DFT results

rutile hafnia, (001)-oriented surface, film 14.6 angstroms in thickness; r2SCAN; calculated electronic band gap 4.21 eV [measured: bulk HfO2 (monoclinic, P21/c): band gap = 5.7 eV]
LaTaO4 (P2/c); r2SCAN; mean atomic volume 13.8 Å³ per atom [measured: LaTaO4 (Cmc21): volume = 13.61 Å³/atom (diffraction)]
WGeSn (C2/m, no. 12), (100)-oriented surface, film 13.0 angstroms in thickness; PET-OMAD-S (machine-learned potential); specific surface energy 1.13 J m⁻²
zinc telluride (ZnTe), (110)-oriented surface, film 19.3 angstroms in thickness; PBE+D3(BJ); VBM depth below vacuum 5.09 eV [measured: ionisation energy = 5.76 eV ((110) face)]